Computed values

Ba3CaO4 (space group Pm-3m) was studied in r2SCAN, where its K_0 equals 82 GPa.

Within PBEsol, a trigonal Al2BP2As(11-20) slab (space group P3m1, No. 156) (9.2 Å slab) is found to have an ionisation energy of 5.18 eV.

Within r2SCAN, Pt substituting for Ir in Fe3Ir (space group P4/mmm) (1 in 8) is found to have a substitution energy E_sub of -0.07 eV.

Within rigid-ion Morse (force field), monoclinic ZnMgSi2O6 (space group C2/c, No. 15) is found to have a Hill-averaged shear modulus G_H of 57.56 GPa, a modulus of elasticity (Hill average) of 144.1 GPa, a Poisson's ratio (Hill) of 0.251, a polycrystalline longitudinal elastic wave velocity v_l of 6.923 km s⁻¹, an isotropic aggregate V_S of 3.990 km s⁻¹ and a Debye temperature from elastic constants of 591.2 K.

a rhombohedral SnLa2MgO6(11-20) slab (space group R-3, No. 148) (8.5 Å slab) was studied in r2SCAN, where its ionisation energy equals 6.18 eV.

A neutral P interstitial in Ga4Al3P3As4 (space group R3m) (42-atom cell) was studied in HSE06, where its calculated HOMO-LUMO energy gap ΔE_HL equals 0.000 eV.

Within vdW-DF-cx, the point defect Ag_Pd (site 1 of 3) in monoclinic CuAu3Pd2 (space group C2/m, No. 12) (1 of 12 replaced) is found to have a density of electronic states g(E) within roughly 0.4 eV on either side of the Fermi level of 0.402 states/eV per atom.

The point defect Ti_Hf in orthorhombic HfCuKS3 (space group Cmcm, No. 63) (1 of 6 replaced) was studied in HSE06, where its calculated largest spacing between adjacent energy levels near the Fermi level equals 1.277 eV and its calculated HOMO-LUMO energy gap ΔE_HL equals 1.277 eV. Experiment gives undoped HfCuKS3 (Cmcm) a band gap of 1.7 eV (powder, diffuse reflectance).

Within HSE06, triclinic Zn3Sr4SF13 (space group P1, No. 1) (large pair separation) is found to have a calculated HOMO-LUMO energy gap ΔE_HL of 4.328 eV.

a monoclinic CuBa2P2O8(001) slab (space group C2/m, No. 12) (13.2 Å slab) was studied in r2SCAN (remark: not the ground state), where its ionisation energy equals 5.44 eV.

Within r2SCAN, an orthorhombic RhZrMg(001) slab (space group Pnma, No. 62) (8.2 Å slab) is found to have a density of electronic states g(E) within roughly 0.2 eV on either side of the Fermi level of 0.734 states/eV per atom.

Cd4La3GdPd8 (space group R-3m) was studied in PBEsol, where its density of electronic states g(E) within roughly 0.4 eV on either side of the Fermi level equals 0.532 states/eV per atom, its spin polarization near the Fermi level equals -8.77 % and its highest spin moment of any atom equals 6.816 Bohr magnetons.

Within PBEsol, the neutral point defect V_Te (site 2 of 2) in orthorhombic ordered CdSe0.4Te0.6 (space group Imm2, No. 44) (30 atoms per supercell, pure elements as reference) is found to have a formation energy E_f of 2.45 eV.

Within r2SCAN, a tetragonal CrW2(101) slab (space group I4/mmm, No. 139) (11.6 Å slab) is found to have a mean nearest-neighbor separation of 2.548 angstrom, a height difference between the highest and lowest nuclei in the film of 10.36 angstrom and a separation of the closest pair of atoms of 2.437 angstrom.

Within r2SCAN, the point defect Pd_Ga in wurtzite gallium arsenide (space group P6_3mc, No. 186) (1 of 18 replaced) is found to have a lattice constant a of 3.991 angstrom, a c-axis lattice parameter of 6.598 angstrom, a mean dopant–neighbour distance over the 4 closest atoms of 2.442 angstrom and a relative change in volume per atom of 0.032 %.

Within SOGGA, a trigonal Co2RhMo(11-20) slab (space group P3m1, No. 156) (5.3 Å slab) is found to have an E_vac − E_F of 4.40 eV.

Within r2SCAN, a rhombohedral ScCaSe2(10-10) slab (space group R-3m, No. 166) (6.8 Å slab) is found to have an E_vac − E_F of 3.66 eV.

The neutral point defect Vac_Ti (site 7 of 7) in triclinic VTi7C2N6 (space group P1, No. 1) (32-atom host supercell) was studied in SOGGA, where its density of electronic states g(E) within roughly 0.4 eV on either side of the Fermi level equals 0.377 states/eV per atom.

a cubic Zn2Ni6N(111) slab (space group Fm-3m, No. 225) (4.2 Å slab) was studied in PBEsol+DMFT, where its calculated VBM–CBM gap equals 0.00 eV.

Within SOGGA11, a neutral C interstitial in Nb5WC3 (space group P3m1) (36-atom cell) is found to have a density of electronic states g(E) within roughly 0.4 eV on either side of the Fermi level of 0.383 states/eV per atom.

a tetragonal TiHf2O6(001) slab (space group P4_2/mnm, No. 136) (18.7 Å slab) was studied in PBEsol, where its E_surf equals 2.00 J/m2.

K5Na3O4 (space group Imm2) was studied in SevenNet-0+D3(BJ) (machine-learned potential), where its highest phonon frequency at q = 0 for the cell used in the calculation equals 383.1 cm-1 and its E_mix (ref. K2O and Na2O, both P42/mnm) equals 16.98 meV per atom.

Within PBEsol, monoclinic Al3GaIn2YN7 (space group Cm, No. 8) is found to have an average electron effective mass of 0.21 m₀.

Within r2SCAN, a tetragonal ordered Sn0.2Ge0.8(110) slab (space group I4_1/a, No. 88) (9.8-Å-thick slab passivated with hydrogen) is found to have an ionisation energy of 4.78 eV.